Calculated properties

crystal; symmetry; system; theory; remark; result; measured
Zr₂HfN₃; Immm; on the lattice of Zr2NbN3; HSE06; -; near-Fermi-level density of states (DOS, window half-width ≈ 0.2 eV) 0.265 states/eV per atom; -
ZrGe; Pnma; -; r2SCAN+SOC; -; near-Fermi-level density of states (DOS, window half-width ≈ 0.2 eV) 0.225 states/eV per atom; -
Mg₃Y; Pm3̄m; -; r2SCAN+rVV10; -; "near-Fermi-level density of states (DOS, window half-width ≈ 0.2 eV) 0.794 states/eV per atom; Fermi velocity averaged over the Fermi surface 4.977 10⁵ m/s; ħω_p (directional average) 5.009 eV; product of resistivity and electron mean free path, averaged over directions 11.62 10⁻¹⁶ Ω m²"; -
Co₇Cu; Fm3̄m; -; HSE06; doubtful; near-Fermi-level density of states (DOS, window half-width ≈ 0.2 eV) 0.306 states/eV per atom; -
VTa₂W₃; P4/mmm; -; OFR2; -; near-Fermi-level density of states (DOS, window half-width ≈ 0.2 eV) 0.815 states/eV per atom; -
MnRhPtZn; F4̄3m; -; WC; -; "near-Fermi-level density of states (DOS, window half-width ≈ 0.2 eV) 0.558 states/eV per atom; Fermi velocity averaged over the Fermi surface 2.610 10⁵ m/s; spin polarization near EF 64.43 %; maximum atom-resolved spin moment 3.532 Bohr magnetons"; -
ordered Hf₀.₅Zr₁.₅Pd; P4mm; at 4 GPa; PBEsol; -; near-Fermi-level density of states (DOS, window half-width ≈ 0.2 eV) 0.652 states/eV per atom; -
PdSn; P6₃/mmc; -; WC; -; "near-Fermi-level density of states (DOS, window half-width ≈ 0.2 eV) 0.492 states/eV per atom; Fermi velocity averaged over the Fermi surface 7.717 10⁵ m/s"; -
SrPdZnAl2; I4mm; -; HSE06; -; "near-Fermi-level density of states (DOS, window half-width ≈ 0.2 eV) 0.432 states/eV per atom; Hill shear modulus 30.68 GPa; E_VRH 79.34 GPa; single-crystal elastic constant C11 102.6 GPa; single-crystal elastic constant C12 32.43 GPa; single-crystal elastic constant C13 52.06 GPa"; -
Ta3NbRh4; I4/mmm; -; LDA; -; near-Fermi-level density of states (DOS, window half-width ≈ 0.2 eV) 0.752 states/eV per atom; -
In3NAsSb; P3m1; +0.5% uniaxial strain along [1-100]; HSE12; -; near-Fermi-level density of states (DOS, window half-width ≈ 0.2 eV) 0.133 states/eV per atom; -
Ti₂VMoN₄; P6̄m2; -; r2SCAN+SOC; -; near-Fermi-level density of states (DOS, window half-width ≈ 0.2 eV) 0.526 states/eV per atom; -
Ag2Pd3Sn2; R3m; on the lattice of Mg2Pd3Sn2; r2SCAN+D3(BJ); -; near-Fermi-level density of states (DOS, window half-width ≈ 0.2 eV) 0.296 states/eV per atom; -
V3N; P6322; on the lattice of Fe3N; HSE06; -; near-Fermi-level density of states (DOS, window half-width ≈ 0.2 eV) 0.671 states/eV per atom; -
ZrRu₂In; Fm3̄m; -; PBEsol; -; "near-Fermi-level density of states (DOS, window half-width ≈ 0.2 eV) 1.058 states/eV per atom; Fermi velocity averaged over the Fermi surface 2.955 10⁵ m/s; Hill shear modulus 77.93 GPa; E_VRH 206.4 GPa; single-crystal elastic constant C11 277.4 GPa; single-crystal elastic constant C12 155.1 GPa"; -
VRuNi2; P4/mmm; -; SOGGA; -; "near-Fermi-level density of states (DOS, window half-width ≈ 0.2 eV) 0.938 states/eV per atom; Fermi velocity averaged over the Fermi surface 2.316 10⁵ m/s; Hill shear modulus 133.6 GPa; E_VRH 344.0 GPa; single-crystal elastic constant C11 377.3 GPa; single-crystal elastic constant C12 239.3 GPa"; -
YGaH₆; R3̄m; -; LAK; -; near-Fermi-level density of states (DOS, window half-width ≈ 0.2 eV) 0.054 states/eV per atom; -
Ti3Al; Pmmn; -; PBEsol; -; "near-Fermi-level density of states (DOS, window half-width ≈ 0.2 eV) 0.936 states/eV per atom; Hill shear modulus 64.74 GPa; E_VRH 164.9 GPa; relative total energy (P63/mmc phase taken as zero) 17.25 meV per atom; Poisson's ratio (Voigt–Reuss–Hill average) 0.274; vL (polycrystal) 6.890 km/s"; "Ti3Al (P63/mmc): shear modulus = 59 GPa, Poisson's ratio = 0.31 (polycrystal, 298 K); Ti3Al (α2, P63/mmc): Young's modulus = 145 GPa"
RuPt₂RhAl₂; P4̄m2; -; r2SCAN+SOC; -; near-Fermi-level density of states (DOS, window half-width ≈ 0.2 eV) 0.991 states/eV per atom; -
ordered Sr₀.₅Ca₀.₅Au; Fm3̄m; -; HSE06; -; "near-Fermi-level density of states (DOS, window half-width ≈ 0.2 eV) 0.649 states/eV per atom; Fermi velocity averaged over the Fermi surface 6.960 10⁵ m/s; Hill shear modulus 16.03 GPa; E_VRH 42.63 GPa; single-crystal elastic constant C11 66.70 GPa; single-crystal elastic constant C12 29.14 GPa"; -
antiperovskite La₃InO; Pm3̄m; -; HSE06; -; near-Fermi-level density of states (DOS, window half-width ≈ 0.2 eV) 0.481 states/eV per atom; -
LaRhP; I4₁md; -0.8% uniaxial strain along [110]; HSE06; -; "near-Fermi-level density of states (DOS, window half-width ≈ 0.2 eV) 0.393 states/eV per atom; energy relative to the unstrained structure 0.467 meV per atom; uniaxial stress (+ tensile, − compressive) -0.997 GPa"; -
MgRuSn; Pmmm; -; SCAN; -; "near-Fermi-level density of states (DOS, window half-width ≈ 0.2 eV) 0.425 states/eV per atom; Fermi velocity averaged over the Fermi surface 7.036 10⁵ m/s"; -
Au3AgZn4; R-3m; at 5 GPa; PBEsol; -; near-Fermi-level density of states (DOS, window half-width ≈ 0.2 eV) 0.233 states/eV per atom; -